Task: estimate the r2SCAN result for CaCd3F8 in Pm-3m.
Answer: highest zone-centre vibration of the computed cell 405.2 cm⁻¹ and energy of mixing from CaF2 and CdF2 in the Fm-3m structure 1.704 meV/atom

Task: estimate the r2SCAN result for RbNaS in P4/nmm, no. 129.
Answer: volume 27.7 Å³ per atom
Experiment gives it a volume of 27.78 Å³/atom (diffraction).

Task: estimate the MACE-MPA-0 (machine-learned potential) result for CuHg2AlS4 in I-42m, no. 121.
Answer: elastic constant C44 30.80 GPa, Poisson's ratio (Hill average) 0.333, longitudinal speed of sound in a polycrystal 3.951 km/s, transverse speed of sound in a polycrystal 1.977 km/s and elastic Debye temperature 233.0 K

Q: What does MACE-MPA-0 (machine-learned potential) give for Zr2MoPd in P4/mmm, no. 123?
A: The lowest optical phonon at the zone centre (negative if imaginary) is 101.3 cm⁻¹.